## SbAsN₆ [R3], [112̄0] axis strained by +1.5%, remaining dimensions unchanged
HSE06 results
theoretical smallest direct gap: 1.905 eV

## Al₇P₂Sb₅ [R3m]
r²SCAN results
lowest optical phonon at the zone centre (negative if imaginary): 34.60 cm⁻¹
mean lattice thermal conductivity at 300 K: 24.78 W/(m K)
lattice thermal conductivity across the c axis at 300 K: 27.79 W/(m K)
mean lattice thermal conductivity at 300 K with a single isotope of each element: 25.24 W/(m K)

## K₅AuO₂Se [P4/mmm]
r²SCAN results
volume: 28.2 Å³/atom

## ordered MgHf₀.₅Ti₀.₅Ag₄ [Immm]
PET-OMAD-S (machine-learned potential) results
bulk modulus: 105 GPa

## LaYPd₂Ga₂ [P3̄m1], in the LaScPd₂Ga₂ lattice
r²SCAN+rVV10 results
theoretical band gap: 0.00 eV

## HfPtGe₂ [P4/nmm], in the HfCoGe₂ lattice
HSE06 results
density of states within about 0.2 eV of the Fermi level: 0.312 states/eV per atom

## RuPd [P3̄m1]
PBEsol results
resistivity at 300 K: 11.0 μΩ cm

## ordered BeMg₀.₅Cd₀.₅Se₂ [I4̄]
r²SCAN results
remark: doubtful: two programs disagree under PBEsol
hole mass (harmonic mean over directions): 0.407 m_e

## ZrIr₂Cu [P4/mmm]
PBEsol results
resistivity times mean free path, ρλ (mean over directions): 10.69 10⁻¹⁶ Ω m²
resistivity times mean free path, ρλ (in the basal plane): 8.653 10⁻¹⁶ Ω m²
resistivity times mean free path, ρλ (along c): 20.17 10⁻¹⁶ Ω m²
Poisson's ratio (Hill average): 0.303
longitudinal speed of sound in a polycrystal: 5.061 km/s
transverse speed of sound in a polycrystal: 2.688 km/s

## VRuO4 [Cmmm], on the lattice of TaRuO4
r²SCAN results
remark: without LO-TO splitting
highest zone-center phonon: 570 cm-1

## Pt₄Al₃Ge [Pm]
PET-OMAD-S (machine-learned potential) results
formation energy: -0.84 eV/atom

## RbCl2 [C2/m]
r²SCAN results
lowest optical phonon at the zone centre (negative if imaginary): 31.47 cm⁻¹

## SrPbV₂O₈ [P3̄]
PBEsol results
shear modulus (Hill average): 11.26 GPa
elastic constant C13: 25.28 GPa
elastic constant C33: 95.52 GPa
elastic constant C44: 9.24 GPa

## Ca₂AgCuS₄ [C2/m]
optB86b-vdW results
remark: doubtful: it includes the strain energy of another functional's geometry
formation energy: -1.21 eV/atom

## ordered TaAs₁.₂₅P₀.₇₅ [P1]
r²SCAN results
highest zone-centre vibration of the computed cell: 373.2 cm⁻¹
energy of mixing from TaP2 and TaAs2 in the C2/m structure: 14.07 meV/atom

## GaSeI [C2/m]
rVV10 results
bulk modulus: 19 GPa

## ordered Sr₀.₅Ca₁.₅Ag₃Ga [R3m]
optB88-vdW results
volume: 22.1 Å³/atom

## CaMg₂Sb₂ [P3̄m1]
PET-OMAD-S (machine-learned potential) results
volume: 27.7 Å³/atom
experimental value: volume = 28.51 Å³/atom (diffraction)

## CuCd₂GaSe₄ [I4̄], in the CuCd₂GaS₄ lattice
HSE06 results
mean distance to the nearest neighbour: 2.373 Å
mean distance from the Se site to its 4 nearest neighbours: 2.431 Å

## ordered AgSe₀.₂₅S₀.₇₅ [Pm]
r²SCAN results
mean distance from Se to its 3 nearest neighbours: 2.543 Å
mean distance from S to its 3 nearest neighbours: 2.456 Å

## Pt2Cu3Ni3 [Fmmm]
r²SCAN+rVV10 results
volume: 12.0 Å³/atom

## NaSc₂NbO₆ [R3]
GW (G0W0@HSE06) results
theoretical band gap: 6.13 eV

## PdCuIn₂ [P3̄m1]
HSE06 results
theoretical band gap: 0.00 eV

## ordered Cd₂Sn₀.₅Si₀.₅O₄ [F4̄3m]
DD-r²SCANH results
theoretical smallest direct gap: 3.113 eV

## PtCu₄ [I4/m]
HSE06 results
formation energy: -0.13 eV/atom

## Ba2V2Se2OF2 [I4/mmm], +1.5% uniaxial strain along [100]
LDA+U results
remark: not the ground state
largest spin moment on one atom: 2.563 μB

## In₂Al₂NP₃ [Amm2], (001)-plane biaxial strain: -4.5%, cell clamped out of plane
HSE06 results
energy relative to the unstrained cell: 57.11 meV/atom
mean in-plane stress, positive in tension: -11.20 GPa

## SrZrAs₂O₈ [C2/m], at 4 GPa
r²SCAN results
longest distance from Zr to its first shell of neighbours: 2.102 Å
change in volume: -7.495 %

## KAlS₂ [C2]
HSE06 results
theoretical band gap: 4.38 eV

## MgYCuAsP [Cm]
PBEsol results
formation energy: -0.88 eV/atom

## wurtzite InP [P6₃mc], (101̄0)-plane biaxial strain: -4.5%, cell clamped out of plane
r²SCAN0 results
theoretical band gap: 2.65 eV
experimental value: InP (P63mc): band gap = 1.42 eV (nanostructure, 300 K, photoluminescence)

## PbNb2O6 [C2/m], +1.5% biaxial strain in the (001) plane
ωB97X results
theoretical smallest direct gap: 8.985 eV